Computed values

LaScSb (P4/nmm) by BEEF-vdW -> mean atomic volume 28.8 Å³/atom
AgAu2MnS4 (I-42m) by r²SCAN -> mean atomic volume 21.5 Å³/atom
Cr2MoN4V (P3m1), biaxially strained by +2.4% in the (0001) plane by HSEsol+SOC -> mean atomic volume 8.7 Å³/atom
orthorhombic CuO2Sr, biaxially strained by -1% in the (010) plane by GGA-PBEsol -> mean atomic volume 13.8 Å³/atom
defect chalcopyrite CdIn2Te4, at 1 gigapascals by PET-MAD-S 1.6 (machine-learned potential) -> mean atomic volume 34.9 Å³/atom; vs expt.: CdIn2Te4 (I-4) at ambient pressure: volume 34.10 Å³/atom (diffraction)
B3NP2 (Imm2), uniaxial [001] strain of +2.4% by GFN1-xTB (tight binding) -> mean atomic volume 9.9 Å³/atom
GaAl3P3As (Pmm2) by GFN1-xTB (tight binding) -> mean atomic volume 21.7 Å³/atom
CFeY2Zn (P4/mmm), uniaxial [110] strain of +1.2% by HSE -> mean atomic volume 17.8 Å³/atom
Ga3InP4 (Amm2) by GFN1-xTB (tight binding) -> mean atomic volume 23.2 Å³/atom
Fe4TiSi3 (P4/mmm) by MS2 -> mean atomic volume 10.7 Å³/atom
AlCaPt2Ti (I-4m2) by PET-MAD-S 1.6 (machine-learned potential) -> mean atomic volume 19.4 Å³/atom
Ge3PtSr (I4mm), at 5 gigapascals by GGA-PBEsol -> mean atomic volume 19.3 Å³/atom